DFT-LDA predicts that epsilon-Cu<sub>3</sub>Sn (Pmmn) (-0.75% biaxial strain in the (001) plane) has a volume of 13.4 Å³ per atom. Experimentally, unstrained Cu3Sn (Pmmn) has a volume of 14.05 Å³/atom (diffraction).
GGA-PBE predicts that BaMg<sub>2</sub>Pb<sub>2</sub> (P4/nmm) (+0.75% biaxial strain in the (001) plane) (remark: doubtful) has a density of states within about 0.2 eV of the Fermi level of 0.259 states/eV per atom.
GGA-PBEsol gives LiNO2 (Imm2) a density of 2.183 g/cm³, a mean distance to the nearest neighbour of 1.502 Å, a lattice constant a of 3.177 Å, a lattice constant b of 5.074 Å, a lattice constant c of 4.997 Å and a mean distance from the Li site to its 7 nearest neighbours of 2.247 Å.
GGA-PBEsol gives SnBeTe<sub>2</sub> (R-3m) (at 3 GPa) a volume of 23.2 Å³ per atom.
rev-vdW-DF2 predicts that CaIn<sub>2</sub> (P6<sub>3</sub>/mmc) has a calculated band gap of 0.00 eV.
revPBE predicts that an isolated sheet of GeBi<sub>2</sub>Te<sub>4</sub> (+1.5% biaxial strain in its plane) (remark: doubtful) has an electron affinity of 4.46 eV.
GW (G0W0 from PBE) predicts that MoSeTe (P6<sub>3</sub>mc) (-1% biaxial strain in the (0001) plane) has a calculated smallest direct gap of 1.571 eV.
r²SCAN predicts that Hf<sub>3</sub>W<sub>3</sub>C<sub>5</sub> (Cm) (+1% biaxial strain in the (001) plane) has a density of states within about 0.4 eV of the Fermi level of 0.352 states/eV per atom, an energy relative to the unstrained cell of 3.547 meV/atom and a mean in-plane stress, positive in tension of 4.716 GPa.